Mn2BiSb [P63/mmc]
functional: r2SCAN
density: 7.79 g cm⁻³
formation energy ΔE_cp relative to the most competing phases: 36 meV/atom
cohesive energy per atom: 2.93 eV atom⁻¹
density of states at the Fermi level: 0.22 per eV per atom

Na3VOS3 [Cmc21]
functional: HSE06
computed smallest direct gap: 2.97 eV

W2Mn3B5 [Amm2, orthorhombic]
functional: r2SCAN
cell volume per atom: 9.4 Å³ per atom

NaMnP [P4/nmm, tetragonal]
functional: HSE06
maximum on-site magnetic moment: 4.13 μ_B
saturation magnetization: 0.00 T
experiment: ordered moment 3.63 μB (for Mn, at 15 K, by neutron diffraction)

NbI4 [Cmc21, orthorhombic]
functional: r²SCAN+D4
ΔE for release of solid I: 0.35 eV per I atom

Tc2P3 [C2/m]
functional: r2SCAN
net magnetic moment μ: 0.00 μB/atom

BaAg2Se2 [I4/mmm, tetragonal]
functional: HSEsol
ΔH_f: -1.04 eV atom⁻¹

CdZn3Te4 [I-42m, tetragonal]
functional: HSE06
ΔH_f: -0.61 eV atom⁻¹